DFT results

Within rSCAN, RhNbSi in F-43m, no. 216 is found to have a theoretical smallest direct gap of 1.041 eV.
Al5PAsSb3 in Imm2 (at 1 GPa) was studied in GW (G₀W₀@PBEsol), where its theoretical smallest direct gap equals 1.545 eV.
ordered Cs$_{0.5}$Rb$_{0.5}$HS in Pm, no. 6 (+0.75% biaxial strain in the (100) plane) was studied in WC, where its theoretical smallest direct gap equals 3.001 eV.
InK$_2$F$_5$ in P4/mmm, no. 123 was studied in HSE06, where its theoretical smallest direct gap equals 6.777 eV.
Within B3PW91, calcium magnesium oxide in P4/nmm, no. 129 is found to have a theoretical smallest direct gap of 4.866 eV.
Within HSE06, AlGaHgS$_3$Se in P1, no. 1 (-1% biaxial strain in the (010) plane) is found to have a theoretical smallest direct gap of 2.560 eV.
Within HSE06, ordered Ge$_{0.2}$Sn$_{0.8}$Se$_{0.2}$Te$_{0.8}$ in I4mm, no. 107 is found to have a theoretical smallest direct gap of 0.556 eV and a hole mass (harmonic mean over directions) of 0.097 m_e.
Ca$_2$NI in P6$_3$/mmc, no. 194 (+3% biaxial strain in the (10-10) plane) was studied in B3LYP, where its theoretical smallest direct gap equals 3.634 eV.
Within PBEsol, half-Heusler TaFeSb in F-43m (+1.6% biaxial strain in the (111) plane) is found to have a theoretical smallest direct gap of 1.503 eV.
Within GW (G₀W₀@HSE06), antimony(III) oxide in P2$_1$/c, no. 14 (-3.6% biaxial strain in the (010) plane, other dimensions held) is found to have a theoretical smallest direct gap of 3.651 eV. In the lab, unstrained Sb2O3 (Pccn) shows a band gap of 3.32 eV (powder, UV-Vis diffuse reflectance).
B$_2$NP in I-42d, no. 122 (at 3 GPa) was studied in M08-SO, where its theoretical smallest direct gap equals 5.850 eV.
Within DD-r2SCANH, Ga$_5$As$_3$Se$_3$ in Pmm2, no. 25 (on the lattice of Ga5P3Se3) is found to have a theoretical smallest direct gap of 1.812 eV. Experiment gives unstrained Ga2.5As1.5Se1.5 (alloy, sphalerite, F-43m) a band gap of 1.6 eV (conductivity and Hall vs temperature).
Within DD-RSH-CAM, pyrochlore lutetium titanate in Fd-3m, no. 227 (+1% uniaxial strain along [001], other dimensions held) is found to have a theoretical smallest direct gap of 5.479 eV.
Within r2SCAN, chalcostibite copper antimony disulfide (+1% uniaxial strain along [001]) is found to have a theoretical smallest direct gap of 1.001 eV. In experiments on unstrained CuSbS2 (Pnma), the smallest direct gap is 1.6 eV (300 K, optical absorption).
Within LDA, ordered In$_{0.5}$Ga$_{0.5}$S in P2$_1$/m, no. 11 (+1.6% biaxial strain in the (010) plane) is found to have a theoretical smallest direct gap of 1.192 eV.
NbTe$_2$Br$_2$ in P-1, no. 2 (+4.5% biaxial strain in the (001) plane) was studied in GLLB-SC, where its theoretical smallest direct gap equals 0.994 eV.
Within rev-vdW-DF2, Ag$_2$MgSiSe$_4$ in I-42m, no. 121 (-3% uniaxial strain along [001]) is found to have a theoretical smallest direct gap of 0.733 eV.
Within PBE0, HfTiSi2S8 in I-4m2 (-0.75% uniaxial strain along [100]) is found to have a theoretical smallest direct gap of 2.757 eV.
Within mBJ, SrPtO3 in Imma (-1% biaxial strain in the (100) plane) is found to have a theoretical smallest direct gap of 0.720 eV.
ordered AlAs$_{0.5}$Sb$_{0.5}$ in I-42d, no. 122 (+2.4% biaxial strain in the (001) plane) was studied in HSE06, where its theoretical smallest direct gap equals 1.602 eV.
ordered CsCd$_{0.5}$Zn$_{0.5}$F$_3$ in Fm-3m, no. 225 was studied in GW (G₀W₀@PBE), where its theoretical smallest direct gap equals 6.275 eV.
ZnAu$_2$SiS$_4$ in Pmn2$_1$, no. 31 (-3.6% biaxial strain in the (001) plane, other dimensions held) was studied in TASK, where its theoretical smallest direct gap equals 2.462 eV.
CdSbO$_2$I in P2$_1$/m, no. 11 was studied in LDA, where its theoretical smallest direct gap equals 1.845 eV.
SrNaAs in F-43m, no. 216 was studied in optB88-vdW, where its theoretical smallest direct gap equals 1.549 eV.
Cs$_3$FI$_2$ in P-3m1, no. 164 (on the lattice of Cs3FBr2) was studied in DD-r2SCANH, where its theoretical smallest direct gap equals 6.579 eV.
ordered Mg$_{0.25}$Hg$_{0.75}$S$_{0.5}$Se$_{0.5}$ in R3m, no. 160 was studied in CAM-B3LYP+SOC, where its theoretical smallest direct gap equals 2.650 eV.
RhLiS$_2$ in P-3m1, no. 164 was studied in AM05, where its theoretical smallest direct gap equals 0.938 eV.
ordered In$_{0.25}$Al$_{0.75}$As in I-42m, no. 121 was studied in DD-RSH-CAM, where its theoretical smallest direct gap equals 2.099 eV.
SnIr$_3$Ti$_3$Li$_3$Si$_2$ in Imm2, no. 44 (+1.5% biaxial strain in the (100) plane) was studied in r2SCAN+D3(BJ)-ATM+SOC, where its theoretical smallest direct gap equals 1.253 eV.
Within LDA, ordered Hf$_{0.5}$Ti$_{0.5}$SiO$_4$ in I-4m2, no. 119 is found to have a theoretical smallest direct gap of 2.832 eV.
Within HSE06, In2TlAl2Sb5 in Imm2 (at 6 GPa) is found to have a theoretical smallest direct gap of 1.151 eV.
HfSnK$_2$Se$_4$ in P2/m, no. 10 (+2.25% shear strain between [100] and [010]) was studied in HISS+SOC, where its theoretical smallest direct gap equals 0.884 eV, its energy relative to the unstrained cell equals 1.427 meV/atom and its shear stress equals 0.721 GPa.